Computed values

formula	symmetry	case	method	result	experimental value
pyrite-type germanium oxide	-	under 3 GPa pressure	rigid-ion Morse (force field)	atomic volume 8.8 Å3/atom	GeO2 (P42/mnm) at ambient pressure: volume 9.22 Å³/atom (diffraction)
rhombohedral ordered Mg0.5Cd0.5S	R3m	biaxially strained by -2% in the (0001) plane	RPBE	atomic volume 25.1 Å3/atom	-
rhombohedral potassium niobium oxide	R3m	[11-20] axis strained uniaxially by -0.8%	PBE	lowest zone-center optical phonon frequency (negative if imaginary) 172.7 1/cm	-
rhombohedral Ag4As4Se7S	R3m	-	PBEsol	atomic volume 20.2 Å3/atom	-
hexagonal Sn (elemental tin)	P6/mmm	-	PBE	density of states within about 0.2 eV of the Fermi energy 0.488 states/eV per atom; mean Fermi velocity ⟨vF⟩ 14.22 10⁵ m/s	-
RbKTiCl6	F-43m	+1% uniaxial strain along [001]	PBEsol	strain energy per atom 0.052 meV atom⁻¹; uniaxial stress (tension positive) 0.144 GPa	-
monoclinic CdScS2Cl	P2/m	-	WC	atomic volume 22.2 Å3/atom	-
CdHgZn2S4	P3m1	-	PBE+D3	ΔHf -0.65 eV per atom	-